Calculated properties

compound & space group & observed & method & ΔH_f [eV atom⁻¹] \\
\hline
CuZrTe2 (copper zirconium telluride) & P-3m1 & - & r2SCAN & -0.59 \\
Cl2Hf2N & P-3m1 & - & r2SCAN+rVV10 & -1.88 \\
SrMg2Pd & Cmcm & - & r2SCAN & -0.45 \\
MgO6P2 & C2/c & - & r2SCAN & -2.60 \\
Li3PdH4 (lithium palladium hydride) & P-6m2 & - & r2SCAN & -0.35 \\
BaLuCuS3 (barium lutetium copper sulfide) & Cmcm & - & r2SCAN+rVV10 & -1.98 \\
Cl9PSe & P4/nmm & - & r2SCAN+D4 & -0.66 \\
BeFPSr & P4/nmm & - & r2SCAN & -2.13 \\
AgAlTe2 (silver aluminum telluride) & P-4m2 & - & r2SCAN+rVV10 & -0.37 \\
Al2CaO8Si2 & P-4 & Al2CaO8Si2 (hexagonal): formation enthalpy = -4222.6 kJ/mol, or -3.3665 eV/atom (298.15 K) & r2SCAN & -3.17 \\
ordered W0.5Mo0.5S2 & Cm & - & r2SCAN+rVV10 & -0.78 \\
K2NiF4-type F4MgRb2 & I4/mmm & - & r2SCAN & -3.37 \\
Ra2AuHg & Fm-3m & - & r2SCAN & -0.55 \\
B2 IrSc & - & formation enthalpy = -179.4 kJ/mol (powder, direct synthesis calorimetry) & r2SCAN & -1.13 \\
LiMgF3 (lithium magnesium fluoride) & R-3 & - & r2SCAN & -3.55 \\
BF4Li & I-4 & BF4Li (P3121): formation enthalpy = -1839 kJ/mol (298 K, reaction calorimetry) & r2SCAN & -3.16 \\